Pb replacing Ga in AsGaIn2P2 (P3m1) (1 in 4) was studied in LDA, where its ΔE_sub equals 1.53 eV.
Si substituting for Al in AuAlAsBr (Cc) (1 in 8) was studied in PBEsol, where its cell spin magnetic moment equals 1 Bohr magnetons and its maximum local spin moment equals 0.185 Bohr magnetons.
The (1 1 0) facet of Al4Ni3 (C2/m) (10.8 Å film) was studied in PBEsol, where its near-Fermi-level density of states (DOS, window half-width ≈ 0.2 eV) equals 0.535 states/eV per atom.
Ge replacing Si in TiSi (titanium monosilicide) (Cmmm) (25% Ge) was studied in PBEsol, where its near-Fermi-level density of states (DOS, window half-width ≈ 0.4 eV) equals 0.617 states/eV per atom.
Within PBE, NbO4Ti (Cmmm) is found to have a near-Fermi-level density of states (DOS, window half-width ≈ 0.2 eV) of 0.599 states/eV per atom.
Within PBE, the (0001) facet of corundum-type titanium sesquioxide (R-3c) (4.7 Å film) is found to have a near-Fermi-level density of states (DOS, window half-width ≈ 0.2 eV) of 0.661 states/eV per atom.
Within PBEsol, wurtzite MgO (P63mc) is found to have a volume per atom of 11.8 Å³/atom. Experimentally, MgO (Fm-3m) has a volume of 9.31 Å³/atom (296 K, diffraction).
Al5As5GaP (Pm) was studied in PBE, where its mean As–neighbor distance (4 nearest neighbors) equals 2.477 angstrom.
Within PBE+D3(BJ), a sheet of GaAlTe2 (P3m1) (2 layers) is found to have a conduction band minimum below the vacuum level of 3.83 eV.
Within PBE+D3(BJ), Sb replacing S (next to 3 Mo) in MoS4V (P-6m2) (1 in 16) is found to have a ΔE_sub of 2.21 eV.
Within HSE06@PBE, a neutral vacant O site (5-fold site) in Al2LaO6Y (R32) (40-atom cell) is found to have a calculated widest band gap in the vicinity of the Fermi level of 3.133 eV and a calculated energy gap between occupied and unoccupied states of 2.825 eV.
zinc-blende GaP (F-43m) was studied in HSE06@PBE, where its calculated band-gap energy equals 2.30 eV. In experiments on it, the band gap is 2.25 eV (p-type).
Within HSEsol, HfGeO4 (hafnium germanate) (I41/a) is found to have a calculated widest band gap in the vicinity of the Fermi level of 5.861 eV and a calculated energy gap between occupied and unoccupied states of 5.861 eV.
Within HSE06, Al3As2P (P3m1) is found to have a calculated widest band gap in the vicinity of the Fermi level of 2.088 eV and a calculated energy gap between occupied and unoccupied states of 2.088 eV.
Within PBEsol, the (0 0 1) facet of tetragonal sodium tetrahydroborate (P42/nmc) (5.8 Å film) is found to have a conduction band minimum below the vacuum level of 0.96 eV.
BaLaCuBO5 (P4bm) was studied in PBE (remark: doubtful: it includes the strain energy of another functional's geometry), where its ΔH_f equals -2.61 eV atom⁻¹.
Within PBEsol, the (11-20) surface of PdTe2 (P-3m1) (10.1 Å film) is found to have a mean nearest-neighbour (NN) spacing of 2.623 angstrom, a z_max − z_min of the slab's atomic positions of 8.026 angstrom and a minimum atomic pair distance r_min of 2.609 angstrom.
A neutral F interstitial in In2SbBi (P4mm) (32-atom cell, from the pure elements) was studied in vdW-DF-C09 (remark: doubtful: it includes the strain energy of another functional's geometry), where its E_f equals -2.36 eV.
The (11-20) facet of BaCCd2Te (P3m1) (4.4 Å film) was studied in PBE, where its surface formation energy equals 0.34 J/m².
K2NaS4Sb (I-42m) was studied in PBE+D4, where its volume per atom equals 26.6 Å³/atom.
A neutral vacant W site (next to 6 Se) in SSe3W2 (P3m1) (24-atom cell) was studied in optB88-vdW (remark: doubtful: the moment doesn't fit the electron count, so bands are partly filled on this k-mesh), where its cell spin magnetic moment equals 0.559 Bohr magnetons and its maximum local spin moment equals 0.065 Bohr magnetons.
Within PBE, Mo2TaW (Cmm2) is found to have a ΔH_f of -0.06 eV atom⁻¹.
Within HSE06@PBE, Cd2MgO4Zn (Pm) is found to have a calculated band-gap energy of 2.03 eV.
A 2D sheet of MoSSe (P63mc) (1 layer) was studied in PBE+D3(BJ) (remark: doubtful), where its valence band maximum below the vacuum level equals 5.24 eV.